Computed values

Calculations on HgZn3Se2Te2 (space group R3m) with Stillinger-Weber (force field) yield a bulk modulus of 66 GPa.
Calculations on InBr₃ (space group C2/m) with SevenNet-l3i5+D3(BJ) (machine-learned potential) yield an average volume per atom of 31.5 Å³/atom. Measurements on InBr3 (C2/m) find a volume of 30.33 Å³/atom (diffraction).
With DFT-HSE06, we obtain for gamma-AlTi (space group P4/mmm) (remark: doubtful: it includes the strain energy of another functional's geometry) a heat of formation of -0.46 eV per atom. Measurements on AlTi (P4/mmm) find a formation enthalpy of -72.7 kJ/mol, or -0.377 eV per atom.
Calculations on ordered ZnS₀.₂₅Se₀.₇₅ (space group P3m1) with DFT-r2SCAN yield an average volume per atom of 21.9 Å³/atom.